SrEuC2O6 (No. 6); r2SCAN+rVV10 (remark: the magnetic order is undecided); magnetization M: 0.70 μB/atom
Fe4BaRbAs4 (No. 123); r2SCAN; magnetization M: 0.00 μB/atom
EuSO4 (F-43m); r2SCAN+U, with Eu²⁺ and U = 5 eV; lowest-lying empty 4f level position calculated with r2SCAN + Hubbard U: 11.9 eV; uppermost filled 4f level position calculated with r2SCAN + Hubbard U: 0.7 eV
SrAg2GeS4 (No. 31); r2SCAN; cell volume per atom: 24.1 A^3/atom
Y4GeTe4 (P-3m1); HSE06; calculated minimum direct band gap: 0.95 eV
AuRb2As (No. 63); r2SCAN; cell volume per atom: 33.0 A^3/atom
LaAgO2 (No. 166); PBE; density: 5.86 g/cm³; E_compound − E_competing phases: -22 meV atom⁻¹; crystal binding energy relative to isolated atoms: 5.45 eV atom⁻¹
InTh (No. 139); PBEsol; cell volume per atom: 27.3 A^3/atom [expt.: InTh (Pbcm): volume = 29.22 Å³/atom (diffraction)]
MnFe2O6 (P312); r2SCAN+U; cell volume per atom: 9.5 A^3/atom
cubic copper(I) sulfide; PBE; heat of formation: -0.04 eV atom⁻¹ [expt.: Cu2S (α): formation enthalpy = -79.5 kJ/mol, or -0.275 eV/atom (298.15 K)]
Zn5PtPd3Rh (No. 160); r2SCAN; density: 11.37 g/cm³; E_compound − E_competing phases: 6 meV atom⁻¹; crystal binding energy relative to isolated atoms: 3.67 eV atom⁻¹; electronic density of states at the Fermi level N(EF): 0.35 per eV per atom
Zr3B4H3 (No. 166); PBE; heat of formation: -0.69 eV atom⁻¹
lead palladium oxide (No. 74); PBE; compression modulus: 84 GPa
C15 Al2Sc; PBE; elastic shear modulus: 69 GPa; Young's modulus E: 165 GPa
Sr5Sn2P6 (Pbam); r2SCAN; calculated band gap: 0.66 eV
MnNa2GeS4 (No. 82); r2SCAN; heat of formation: -1.02 eV atom⁻¹
NiTiO6H6 (No. 146); r2SCAN+U+rVV10; calculated minimum direct band gap: 3.31 eV
AgF4 (No. 43); r2SCAN+rVV10; density: 4.74 g/cm³; crystal binding energy relative to isolated atoms: 2.26 eV atom⁻¹
Ba6V2W2O17 (P63/mmc); r2SCAN; cell volume per atom: 15.4 A^3/atom
ferric oxide (No. 44); PBE; magnetization M: 0.00 μB/atom [expt.: Fe2O3 (maghemite (γ)): saturation moment per atom = 0.476 μB (0 K)]
Hf5Ca2O12 (No. 2); PBE; density: 7.93 g/cm³; E_compound − E_competing phases: 25 meV atom⁻¹
Mn2NaKO4 (No. 31); r2SCAN+U+rVV10; heat of formation: -2.00 eV atom⁻¹
calcium magnesium nitride (No. 164); r2SCANh; calculated minimum direct band gap: 3.42 eV; density: 2.98 g/cm³; E_compound − E_competing phases: -51 meV atom⁻¹ [expt.: band gap = 3.25 eV (powder, optical reflectance)]
AgBI4 (No. 41); r2SCAN+rVV10; magnetization M: 0.00 μB/atom
Li5Cu9S9 (R3m); PBEsol; cell volume per atom: 15.6 A^3/atom
Tl2Mn3Se4 (C222); HSE06; calculated minimum direct band gap: 2.36 eV
lutetium nickelate (No. 146); r2SCAN+U; heat of formation: -2.41 eV atom⁻¹
Mg5ZnAs4 (Pm); r2SCAN+rVV10; heat of formation: -0.68 eV atom⁻¹
Ni2KTe3 (No. 166); r2SCAN; magnetization M: 0.00 μB/atom
RhAuRb2Cl6 (No. 225); HSE06; calculated band gap: 1.02 eV
trirutile-type FeCoLiF6 (No. 102); r2SCAN+U; largest altermagnetic splitting between spin-up and spin-down bands: 0.22 eV; average altermagnetic spin splitting: 0.031 eV; stabilization energy of the best altermagnetic state over the best non-altermagnetic state: 0.4 meV per magnetic atom
HgSrO2 (No. 166); an optimally tuned hybrid (PBE-based); tuned SR EXX fraction: 24.8 %; position variance ⟨r²⟩ − ⟨r⟩² of the tuning Wannier function: 1.40 Å²